Computed values

In experiments on TaSbO4 (Pna21), the band gap is 3.7 eV (powder, diffuse reflectance). HSE06 hybrid DFT predicts that stibiotantalite (TaSbO4) has a calculated least direct gap of 4.19 eV and a calculated band gap with spin-orbit coupling of 4.14 eV.